According to r2SCAN meta-GGA, Hf substituting for Nb in ordered Ta0.75Nb0.25Mo [P4/mmm, tetragonal] (1/4 substitution) has an a of 4.556 Å, a unit-cell parameter c of 6.442 Å, an average distance from the impurity site to the 8 nearest atoms of 2.822 Å and a change in average atomic volume of 0.404 %.
According to Stillinger-Weber (force field), the (010) face of HgCd3SeTe3 [Cm, monoclinic] (thickness t = 11.3 Å) has a specific surface energy of 0.6 J/m^2.
According to HSE06 hybrid DFT, Sc substituting for Zr in Zr4AuAs [P4/mcc] (1 in 16) has an energy of substitution of 0.1 eV.
At the HSEsol level, Cu substituting for Au in AuNb3 [P4/mmm, tetragonal] (1/8 substitution) shows an electronic DOS in a window of about ±0.4 eV centered on the Fermi energy of 0.739 states/eV per atom.
At the DFT-LDA level, the (110) face of Ag2GeS2Se [Cmc21, orthorhombic] (thickness t = 12.0 Å) shows an ionization potential of 5.7 eV.
At the HSE06 hybrid DFT level, a neutral Ba-site vacancy in In4AuBa2Ge3 [P-4m2, tetragonal] (supercell size: 30 atoms) shows an electronic DOS in a window of about ±0.4 eV centered on the Fermi energy of 0.337 states/eV per atom.
At the r2SCAN meta-GGA level, a neutral Ti vacancy in TiCrAl6 [P4/mmm] (32-atom cell) shows an electronic DOS in a window of about ±0.4 eV centered on the Fermi energy of 0.402 states/eV per atom, an electron spin polarization in an energy window around E_F of -13.19 %, a net spin magnetic moment per cell of 9.762 μB and a highest spin moment of any atom of 2.862 μB.
At the WC level, Na substituting for Pt (site 1 of 2) in D024 Pt3Ti (8.33% Na-doped) (remark: doubtful: the average over energy may be far from the value at the Fermi level itself, and can even change the other way) shows an electronic DOS in a window of about ±0.4 eV centered on the Fermi energy of 0.554 states/eV per atom.
According to r2SCAN meta-GGA, the (100) surface of Rb2VCl3F [Immm] (10.5 Å film) (remark: not the ground state) has a highest spin moment of any atom of 2.391 μB.
At the DFT (PBEsol) level, Ni substituting for Ir in Ir2Ta2La [I4/mmm, tetragonal] (25% Ni-doped) shows an electronic DOS in a window of about ±0.4 eV centered on the Fermi energy of 0.787 states/eV per atom.
According to DFT (PBEsol), Al2Fe8Si [C2/m, monoclinic] has a magnetization M of 1.0 μ_B/atom.
At the DFT (PBEsol) level, Ir substituting for Rh in LaRhNiAl2 [Cmme] (1 in 6) shows an electronic DOS in a window of about ±0.4 eV centered on the Fermi energy of 0.653 states/eV per atom.
According to HSE06 hybrid DFT, a film, in (100) orientation, of Ni4MnGe (~11 Å thick, indexed on the ordered crystal's axes, outermost Ni replaced by Fe) has a magnetization M of 1.6 μ_B/atom.
At the r2SCAN+rVV10 level, CrCl2I [Cmcm, orthorhombic] (remark: not the ground state) shows a volume per atom of 28 Å³ per atom.
According to vdW-DF3-opt2, the (110) face of InCuRhNb [F-43m, cubic] (thickness t = 11.1 Å) (remark: doubtful: it includes the strain energy of another functional's geometry) has a specific surface energy of 1.9 J/m^2.
According to r2SCAN+SOC, a neutral N-site vacancy (next to 3 Ta and 3 W) in WTa2N3 [P-6m2, hexagonal] (24-atom cell, chemical potentials of the pure elements) (remark: doubtful: it includes the strain energy of another functional's geometry) has a defect formation energy of 2.1 eV.
At the r2SCAN meta-GGA level, the (100) surface of Ca2CrN3 [P-1] (9.4 Å film) shows a theoretical smallest direct gap of 1.064 eV.
According to HISS, the (110) face of VN [I41md, tetragonal] (thickness t = 7.5 Å) (remark: doubtful: it includes the strain energy of another functional's geometry) has a specific surface energy of 3.3 J/m^2.
According to DFT-LDA, the (110) face of SnAuLa [F-43m, cubic] (thickness t = 12.2 Å) has a vacuum work function of 3.7 eV.
At the HISS level, the (001) face of CoMg4 [C2/c, monoclinic] (thickness t = 7.8 Å) shows a magnetization M of 0.3 μ_B/atom.
According to MACE-MPA-0 (machine-learned potential), Cu3MgO4 [Pm-3m, cubic] has an arithmetic mean of the Voigt and Reuss shear moduli of 44.12 GPa, a modulus of elasticity (Hill average) of 121.8 GPa, a highest zone-center phonon frequency of the computed cell of 426.0 1/cm, a Voigt-Reuss-Hill Poisson ratio ν_VRH of 0.381, a v_L (polycrystal) of 6.131 km s⁻¹ and a S-wave velocity of the polycrystalline material of 2.692 km s⁻¹.
According to r2SCAN meta-GGA, Ge substituting for As in In3AsS3 [P1, triclinic] (1/4 substitution) has an a of 4.013 Å, a unit-cell edge length b of 7.227 Å, a unit-cell parameter c of 7.221 Å, an average distance from the impurity site to the 4 nearest atoms of 2.597 Å and a change in average atomic volume of 0.571 %.
At the optB86b-vdW level, Mn substituting for Si (site 1 of 2) in Pd2Si [P-62m, hexagonal] (16.7% Mn-doped) shows an electronic DOS in a window of about ±0.4 eV centered on the Fermi energy of 0.347 states/eV per atom, an electron spin polarization in an energy window around E_F of 8.97 %, a net spin magnetic moment per cell of 4.622 μB and a highest spin moment of any atom of 3.900 μB.
At the rMS-RPBEl level, Ba substituting for Nb in wolframite-type NbScO4 [P2/c, monoclinic] (1/4 substitution) shows a theoretical max. energy gap near E_F of 2.298 eV and a theoretical electronic gap between occupied and empty levels of 0.000 eV. Measurements on undoped NbScO4 (monoclinic wolframite-type, P2/c) find a band gap of 4.8 eV (powder, UV-vis diffuse reflectance).
According to DFT-LDA, ScZrPd6 [P4/mmm] (remark: doubtful) has an electronic DOS in a window of about ±0.4 eV centered on the Fermi energy of 0.374 states/eV per atom.
According to DFT (PBEsol), La2CoPtGe4 [Amm2] has an a of 4.307 Å, a unit-cell edge length b of 4.298 Å, a unit-cell parameter c of 16.96 Å, a D_calc of 8.701 g/cm³, an average nearest-neighbor distance of 2.581 Å and a shortest nearest-neighbor distance of 2.297 Å.
At the DFT-LDA level, the (110) face of RhCr [P4/mmm, tetragonal] (thickness t = 7.4 Å) (remark: doubtful) shows an electronic DOS in a window of about ±0.2 eV centered on the Fermi energy of 1.558 states/eV per atom, an electron spin polarization in an energy window around E_F of 2.59 % and a highest spin moment of any atom of 2.830 μB.
At the DFT (PBEsol) level, a neutral Cd interstitial in SnCdCl6 [R-3, rhombohedral] (32-atom cell, chemical potentials of the pure elements) shows a defect formation energy of -0.5 eV.
At the DFT (PBEsol) level, MnV3Zn2O8 [C2/m, monoclinic] shows an a of 10.10 Å, a unit-cell edge length b of 5.799 Å and a unit-cell parameter c of 5.977 Å.
According to r2SCAN+D3(BJ), VMoSe4 [Pmma, orthorhombic] has a volume per atom of 20 Å³ per atom.
According to r2SCAN meta-GGA, ZrW4Mo5 [P4/mmm] has an electronic DOS in a window of about ±0.2 eV centered on the Fermi energy of 0.514 states/eV per atom.
At the PET-OMat-S (machine-learned potential) level, Ni substituting for Cu in Zn2Cu2Sr3As4 [P-3m1, trigonal] (1/6 substitution) shows an energy of substitution of 0.2 eV.